We ran SCAN on a V(W)^0 center (site 1 of 2) in W3Ti2N5 in P-6m2, #187 (40-atom cell, from the pure elements) (remark: doubtful: it includes the strain energy of another functional's geometry) and found that its defect formation energy is 2.81 eV.
When Ni substituting for W in δ-WN in P-6m2 (1 in 18) is calculated with MS0, the density of states within about 0.4 eV of the Fermi level is 0.427 states/eV per atom.
When TaMoSe4 in Pm is calculated with LDA (remark: doubtful: it includes the strain energy of another functional's geometry), the energy of formation is -0.74 eV per atom.
When a neutral Ge vacancy (site 2 of 3) in Ge3Sb2Se3Te3 in P1 (33-atom cell) is calculated with rVV10, the mean outward shift of the defect site's first shell of neighbours is 0.151 Å and the largest shift of a host atom is 0.207 Å.
We ran GGA-PBEsol on a V(P)^0 center (site 6 of 6) in Ga2B5P6Sb in R3m, #160 (42-atom cell) and found that its density of states within about 0.4 eV of the Fermi level is 0.112 states/eV per atom.
We ran PBEsol+D3(BJ) on an atomically thin sheet of ordered In0.25Ga0.75Se in P2/m, #10 (1 layer) and found that its computed band gap is 1.82 eV.
When ordered Sn0.125Si0.875C in C2, #5 is calculated with HSE, the computed widest gap near the Fermi level is 2.332 eV and the computed gap between filled and empty levels is 2.332 eV.
We ran rVV10 on shcherbinaite (V2O5) and found that its volume is 12.9 Å³ per atom. When V2O5 (Pmmn) is measured, the volume is 12.91 Å³/atom (diffraction).
When ordered InP0.5As0.5 in Cc, #9 is calculated with HSE, the computed widest gap near the Fermi level is 0.825 eV and the computed gap between filled and empty levels is 0.825 eV.
When the Al5Ru6Ti(010) surface in Cmmm, #65 (19.0 Å film) is calculated with r²SCAN+SOC (remark: doubtful: it includes the strain energy of another functional's geometry), the surface energy is 2.41 J/m².
We ran AM05 on a Bi(Te) center (4-fold site) in MgBaTe2O7 in Ama2, #40 (1 in 12) and found that its net spin moment of the cell is 0.999 μB and its largest spin moment on one atom is 0.157 μB.
We ran MACE-MPA-0 (machine-learned potential) on Zn substituting for Fe in Nb2V3Fe in R-3m (1 in 4) and found that its substitution energy is 0.75 eV.
When a Co(Cu) center (site 1 of 2) in Cu2NiPt in I-4m2, #119 (25% Co) is calculated with HSE, the spin polarisation near the Fermi level is -33.87 %, the net spin moment of the cell is 4.332 μB and the largest spin moment on one atom is 2.340 μB.
When the Cu6Pt(101) surface in I4/mmm, #139 (8.0 Å film) is calculated with GGA-PBEsol, the surface energy is 2.00 J/m².
We ran GGA-PBEsol on a neutral V vacancy in VCo7 in Fm-3m (32-atom cell) (remark: doubtful) and found that its density of states within about 0.4 eV of the Fermi level is 1.285 states/eV per atom, its spin polarisation near the Fermi level is -40.73 %, its net spin moment of the cell is 35.46 μB and its largest spin moment on one atom is 1.524 μB.
When an In(Y) center in ScY2N3 in P-3m1, #164 (1 in 18) is calculated with r²SCAN, the computed widest gap near the Fermi level is 0.601 eV and the computed gap between filled and empty levels is 0.601 eV.
We ran r²SCAN on Pb2SrO2Cl2 in C2/m, #12 (remark: doubtful: it includes the strain energy of another functional's geometry) and found that its energy of formation is -1.92 eV per atom.
We ran PBEsol+DMFT on FeCoNiAl in F-43m and found that its largest lasting moment of a d shell in the paramagnet is 2.455 μB and its largest instantaneous moment of a d shell is 2.683 μB.
When a B(N) center (next to 3 Hf and 3 Zr) in VZr2Hf2N5 in R-3m, #166 (1 in 20) is calculated with PBEsol+DMFT, the largest lasting moment of a d shell in the paramagnet is 2.312 μB and the largest instantaneous moment of a d shell is 2.637 μB.
When the BiAuMgTe3(010) surface in P21/m, #11 (8.8 Å film) is calculated with HSE12s, the computed band gap is 1.52 eV.
We ran GGA-PBEsol on an O(B) center (6-fold site) in Ir3ZrB4 in P63/m, #176 (1 in 16) and found that its density of states within about 0.4 eV of the Fermi level is 0.239 states/eV per atom.
When ZrCuTlSe3 in Cmcm, #63 is calculated with HISS+SOC, the computed band gap is 1.31 eV.
We ran HSE on the Au2CuTe4(001) surface in C2/m, #12 (12.1 Å film) and found that its computed band gap is 0.00 eV.
We ran HSE on AlGaCu2Sc4 in R-3m, #166 and found that its density of states within about 0.4 eV of the Fermi level is 0.453 states/eV per atom.
We ran r²SCAN+SOC on a V(Zr)^0 center (site 3 of 3) in Zr2HfN3 in P-6m2, #187 (48-atom cell) and found that its density of states within about 0.4 eV of the Fermi level is 0.247 states/eV per atom.
When a neutral Ga interstitial in Zr5Ga2Sb in Fmmm (32-atom cell, from the pure elements) is calculated with r²SCAN-L (remark: doubtful: it includes the strain energy of another functional's geometry), the defect formation energy is 1.32 eV.
We ran GGA-PBEsol on Ru substituting for Cu in Cu3Sn in P63/mmc (1 in 18) (remark: doubtful) and found that its substitution energy is 0.47 eV.
We ran HSE on Cs2CaCl2I2 in I4/mmm and found that its computed band gap is 5.37 eV.
When a C(N) center in filled beta-Mn-type Ni2Mo3N (1 in 4) is calculated with LDA (remark: doubtful: it includes the strain energy of another functional's geometry), the substitution energy is 1.92 eV.
We ran SG4 on Ga4Au2Sc3 in C2/m, #12 (remark: doubtful: it includes the strain energy of another functional's geometry) and found that its energy of formation is -0.73 eV per atom.
When Al11RhO18 in P-1 (far pair) is calculated with HSE, the computed widest gap near the Fermi level is 4.579 eV, the computed gap between filled and empty levels is 4.579 eV and the interaction energy of the pair (negative for attraction) is -0.052 eV.
When FeIn2S4 in I-42m is calculated with LDA+SOC, the net moment is 0.57 μB per atom.